Crystal & Space group & System & Functional & Result & measured \\
\hline
TiNiSi-type MnCoSi & - & (210) facet & r²SCAN & WF 4.7 eV & - \\
SrAg2Se2 & P-3m1 & - & r²SCAN & net magnetic moment μ 0.0 μB per atom & - \\
NaCd2InTe4 & I-42m & - & r2SCAN+rVV10 & mass per unit volume 5.03 g/cm^3; decomposition energy (negative if stable) 27 meV/atom; cohesive energy E_c 2.65 eV/atom & - \\
orthorhombic RbNaPbO3 & Cmcm, #63 & (110) facet & r²SCAN & specific surface energy 0.4 J/m² & - \\
tetragonal HfCuGe & I4/mmm, #139 & - & r²SCAN & calculated electronic band gap 0.0 eV & - \\
SmCu4Hg & F-43m & - & r²SCAN & ΔE_f -0.2 eV/atom & - \\
Tl2GeS3 & P-1 & - & r2SCAN+rVV10 & net magnetic moment μ 0.0 μB per atom & - \\
Mn6C & Cmcm & - & r2SCAN+DMFT at 600 K with a fixed double counting & smaller of the magnetic-ion shares of the valence and conduction band edge states in DMFT, taken as 0 when no gap exists or a wide band sets it 0.00 %; average long-lived magnetic moment of the Mn atoms from DMFT 1.89 μ_B & - \\
Y6FeSb2 & P-62m & - & r²SCAN & site magnetic moment (max.) 2.76 μ_B; net magnetization 0.03 T; spin polarization ratio at the Fermi energy (absolute value) 4 %; min(E_non-FM) − E_FM 55 meV per magnetic atom & - \\
tetragonal AgMg2GaTe4 & I-42m, #121 & - & r²SCAN & net magnetic moment μ 0.0 μB per atom & - \\
alpha-BaZn2As2 & Pnma & - & r²SCAN & ΔE_f -0.8 eV/atom & - \\
Ti3IrO & Cmcm & (131) surface & r²SCAN & specific surface energy 2.1 J/m² & - \\
hexagonal MnAl3 & P-6m2, #187 & nonmagnetic calculation & r²SCAN & calculated electronic band gap 0.0 eV & MnAl3 (phase not stated): band gap = 0 eV (metallic, no gap) \\
La4Os6O19 & I23 & - & r²SCAN & ΔE_f -2.1 eV/atom & - \\
triclinic V2Si2O7 & P-1, #2 & u: 4.6, j: 0.5, bands: r2scan, kelvin: 600 & r2SCAN+DMFT on the frontier bands at 600 K with U = 4.6 eV and J = 0.5 eV, paramagnetic & E_g from paramagnetic frontier-band DMFT 2.96 eV; long-time local moment m_z (frontier-band DMFT, PM phase) 2 μ_B & - \\
stannite-type copper zinc germanium selenide & - & (001) facet & r²SCAN & specific surface energy 0.4 J/m² & - \\
Ti2S3 & C2/m & - & r²SCAN & V_avg (vs. Li, lower cutoff 0.05 V) 0.90 V; Li storage capacity down to 0.05 V 838 mAh/g; volume expansion on discharge to 0.05 V vs. Li metal 97 % & - \\
orthorhombic Sr3Ni4Zn4 & Immm, #71 & (110) facet, nonmagnetic calculation & r²SCAN & WF 2.6 eV & - \\
icosahedral boron arsenide (B6As) & - & - & diffusion Monte Carlo on cohesion (with LDA's fixed nodes) & E_coh (DMC) 5.82 eV/atom & - \\
orthorhombic ScTi2N3 & Immm, #71 & - & r²SCAN & shear modulus μ 190 GPa; Young's modulus E 461 GPa & - \\
orthorhombic Co3Al2Ge2 & Immm, #71 & - & PBEsol+DMFT at 600 K with a fixed double counting, paramagnetic & DMFT spectral gap in the paramagnetic state 0.0 eV; effective mass enhancement from dynamical mean-field theory 1.39; Sommerfeld coefficient γ per formula unit from DMFT 10.0 mJ/(mol K²); largest DMFT instantaneous local moment m_inst along the spin quantisation axis 1.35 μ_B; maximum persistent local moment μ_loc (one Cartesian component, paramagnetic DMFT) 0.22 μ_B & - \\
hexagonal Cu2ZrSn & P63/mmc, #194 & - & r²SCAN & shear modulus μ 55 GPa; Young's modulus E 144 GPa & - \\
gallium phosphide & - & - & r2SCAN+rVV10 & ΔE_f -0.5 eV/atom & formation enthalpy = -100 kJ/mol (298 K, thermochemical tables) \\
NiAs-type PtBi & P63/mmc & - & r²SCAN & mass per unit volume 14.58 g/cm^3; decomposition energy (negative if stable) -54 meV/atom; cohesive energy E_c 4.26 eV/atom; electronic DOS g(E_F) 0.44 per eV per atom & - \\
tetragonal Fe8Ir & I4/mmm, #139 & (110) facet & r²SCAN & specific surface energy 2.5 J/m² & - \\
Mn2Co3Al & Cmmm & (100) surface & r²SCAN & specific surface energy 2.4 J/m² & - \\
MnPd2 & Pnma & (001) surface & r²SCAN & WF 4.2 eV & - \\
tetragonal Ag2BeSnSe4 & I-42m, #121 & (001) facet & r2SCAN+rVV10 & ionization potential (IP) 4.9 eV & - \\
orthorhombic strontium hydroxide & Pnma, #62 & - & r2SCAN+rVV10 & volume 11 Å3/atom & - \\
orthorhombic Cs3Au & Cmcm, #63 & - & optB86b-vdW & ΔE_f -0.2 eV/atom & - \\
tetragonal perovskite strontium stannate & - & (110) facet & r²SCAN & specific surface energy 1.3 J/m² & - \\
CuRuO4 & Pnc2 & - & r2SCAN+DMFT at 600 K & smaller of the magnetic-ion shares of the valence and conduction band edge states in DMFT, taken as 0 when no gap exists or a wide band sets it 0.00 % & - \\